DFT results

Crystal & Space group & Case & Method & Remark & Result & expt. \\
\hline
rhombohedral Si2CGe & R3m, #160 & - & GGA-PBEsol & - & lattice parameter a 3.506 angstrom; cell length c 17.67 angstrom; density ρ 3.728 g/cm3; mean NN distance 2.040 angstrom & - \\
Sr2HfTiO6 & Fm-3m & - & GGA-PBEsol & - & average volume per atom 12.7 Å³/atom & - \\
orthorhombic Ti2WMoSi4 & Pmm2, #25 & -3% isotropic strain within the (001) plane & GGA-PBEsol & - & average volume per atom 14.1 Å³/atom & - \\
CuAu-I Ga0.5Al0.5As & - & - & PBE+D3(BJ) & - & average volume per atom 22.9 Å³/atom & - \\
orthorhombic CuSi4 & Ccce, #68 & - & GGA-PBE & - & DOS within ~0.4 eV of EF 0.320 states/eV per atom & - \\
AgSbBr4 & - & sheet & r2SCAN meta-GGA & - & average in-plane Young's modulus of the sheet 12.43 N/m & - \\
WMoN2 & P3m1 & - & GGA-PBE & without LO-TO splitting & highest phonon wavenumber at q = 0 (without LO–TO splitting) 704 cm^-1 & - \\
rhombohedral InGaO3 & R-3, #148 & +1% isotropic strain within the (0001) plane & CHGNet 0.3.0 (machine-learned potential) & - & average volume per atom 11.7 Å³/atom & unstrained InGaO3 (P63/mmc): volume 11.42 Å³/atom (diffraction) \\
ZnCd3S4 & Cm & +3% uniaxial strain along [001], other dimensions held & HSE06@PBE & - & theoretical energy band gap 2.17 eV & - \\
rutile iridium oxide & - & -2% strain applied along the [001] axis & r2SCAN meta-GGA & - & theoretical energy band gap 0.00 eV & unstrained IrO2 (rutile, P42/mnm): band gap 0 eV (metallic, no gap) \\
trigonal MnGeN2 (manganese germanium nitride) & P3m1, #156 & - & GGA-PBEsol & not the ground state & net magnetic moment μ 0.58 μB/atom & - \\
tetragonal YOI (yttrium oxyiodide) & P4/nmm, #129 & - & PBE+D3(BJ) & - & static dielectric constant ε0 13.0 & - \\
monoclinic Ta3SbN4O4 & Cm, #8 & - & CHGNet 0.3.0 (machine-learned potential) & - & softest optical mode frequency at q = 0 (negative if unstable) 58.03 cm^-1 & - \\
rhombohedral ordered Sn0.125Si0.875 & R3, #146 & - & GGA-PBEsol & - & average volume per atom 19.2 Å³/atom & - \\
monoclinic Cs2SiS4 & C2/m, #12 & - & GGA-PBE & - & average volume per atom 33.6 Å³/atom & - \\
rhombohedral LiBiO3 (lithium bismuthate) & R-3c, #167 & -3% isotropic strain within the (0001) plane & GGA-PBEsol & - & CBM effective mass 0.57 mₑ & - \\
ilmenite-type manganese metastannate & - & +1.5% strain applied along the [1-100] axis & DFT-LDA & - & net magnetic moment μ 0.00 μB/atom & - \\
double perovskite ScPb2SbO6 & - & +4.5% isotropic strain within the (001) plane & SevenNet-l3i5 (machine-learned potential) & - & average volume per atom 14.6 Å³/atom & - \\
Pd5Al3 & Pbam & -1.5% biaxial strain in the (010) plane & GGA-PBE & - & DOS within ~0.4 eV of EF 0.293 states/eV per atom & - \\
L12 Ni3Ge & - & - & AM05 & doubtful & DOS within ~0.2 eV of EF 0.487 states/eV per atom & - \\
rhombohedral CuAsTe2 & R3m, #160 & under an applied pressure of 4 GPa & GGA-PBEsol & - & DOS within ~0.2 eV of EF 0.547 states/eV per atom; ⟨vF⟩ 6.959 10⁵ m/s & - \\
orthorhombic Na6Cl5I & Cmmm, #65 & +1.5% isotropic strain within the (001) plane & GGA-PBE & doubtful & hole conductivity effective mass (directional harmonic mean) 1.317 mₑ & - \\
monoclinic Bi4NO4Br & C2/m, #12 & -4.5% strain applied along the [010] axis & GGA-PBEsol & - & average volume per atom 17.6 Å³/atom & - \\
orthorhombic ordered Si0.25Ge0.75O2 & Immm, #71 & -3% isotropic strain within the (001) plane & GGA-PBE & - & average volume per atom 8.8 Å³/atom & - \\
monoclinic LaYSc2O6 & Cm, #8 & - & HSE06 hybrid DFT & - & theoretical min. direct gap 4.949 eV & - \\
NbW3 & Cmmm & +1.5% biaxial strain in the (001) plane & GGA-PBEsol & - & maximum first-shell bond length around niobium 2.790 angstrom; perpendicular strain ε⊥ along the (001) normal -1.296 % & - \\
Ge2SSe & P4/mmm & - & PET-OMAD-S (machine-learned potential) & - & B0 65 GPa & - \\
cubic CoCu2 & Fm-3m, #225 & - & GGA-PBE & - & lattice parameter a 5.534 angstrom; density ρ 7.290 g/cm3; mean NN distance 2.396 angstrom & - \\
monoclinic SrPSe3 & P2_1/c, #14 & - & GGA-PBE & - & average volume per atom 27.8 Å³/atom & volume 26.68 Å³/atom (diffraction) \\
rhombohedral ScInO3 & R32, #155 & +1% strain applied along the [1-100] axis & SevenNet-l3i5 (machine-learned potential) & - & average volume per atom 12.7 Å³/atom & - \\
Cs2IrCl3I3 & R3m & - & r2SCAN meta-GGA & doubtful: it includes the strain energy of another functional's geometry & formation enthalpy -1.23 eV/atom & - \\
tetragonal InAuP2 & P-4m2, #115 & - & GGA-PBE & - & density ρ 6.727 g/cm3; mean NN distance 2.470 angstrom; lattice parameter a 4.493 angstrom; cell length c 4.571 angstrom; mean bond length between the Au site and its 4 nearest neighbours 2.408 angstrom & - \\